Calculated properties

| Formula | Space group | Case | Functional | Remark | Result | observed |
|---|---|---|---|---|---|---|
| Mn2FeCo | P4/mmm | -1% uniaxial strain along [001] | LDA (VWN) | - | DOS(EF) 1.084 states/eV per atom; average vF 2.105 10⁵ m/s; spin polarisation near the Fermi level 70.55 %; maximum site-projected spin moment 2.104 Bohr magnetons | - |
| MnScSr2O5F | Pmmm | with the lattice vectors of Sr2GaMnO5F | r2SCAN | doubtful | average DOS within approximately ±0.2 eV of the Fermi level 0.050 states/eV per atom; spin polarisation near the Fermi level 29.54 % | - |
| ordered Hf0.75Ti0.25N | Pmm2 | -1.5% strain applied along the [001] axis | r2SCAN | - | elastic strain energy 3.986 meV/atom; applied uniaxial stress (σ > 0 for tension) -7.593 GPa | - |
| Ti2YKO6 | P4/mmm | - | r2SCAN | - | harmonic mean of the directional hole effective masses 1.389 m₀ | - |
| Sr2HfTiO6 | Amm2 | +0.75% biaxial strain in the (001) plane | vdW-DF-cx | doubtful | harmonic mean of the directional hole effective masses 1.351 m₀ | - |
| La8O8STe3 | P4/mmm | - | PBEsol | - | density 6.549 g cm⁻³; average distance from each atom to its closest neighbor 2.582 Å; lattice constant a 4.042 Å; cell length c 25.67 Å; average La-site bond length (4 nearest neighbors) 2.355 Å | - |
| GeBi4Te7 | P-3m1 | (0001) biaxial strain, ε∥ = +3%, ε⊥ = 0 | HSE06@PBE | - | calculated electronic band gap 0.64 eV | unstrained GeBi4Te7 (P-3m1): band gap = 0.21 eV (powder, temperature dependence of resistivity in the intrinsic region) |
| Ta2MoWS8 | P3m1 | -0.5% equibiaxial strain in (0001) | LDA | doubtful | average DOS within approximately ±0.4 eV of the Fermi level 0.319 states/eV per atom | - |
| InGa3As2Sb2 | Pm | - | PBEsol | - | calculated electronic band gap 0.00 eV | - |
| PdK2Br4 | I4/mmm | - | PBEsol | - | density 3.913 g cm⁻³; average distance from each atom to its closest neighbor 2.763 Å; lattice constant a 5.181 Å; cell length c 15.94 Å; average distance from the Br site to its first coordination shell 2.574 Å | PdK2Br4 (P4/mmm): density = 3.559 g/cm³ |
| bridgmanite (MgSiO3) | - | at p = 2.5 GPa | PBEsol | - | atomic volume 8.1 Å^3/atom | MgSiO3 (Pnma) at ambient pressure: volume = 8.12 Å³/atom (diffraction) |
| Zr2PbCaO6 | P4/mmm | - | HSE06@PBE | - | calculated minimum vertical band gap 4.177 eV | - |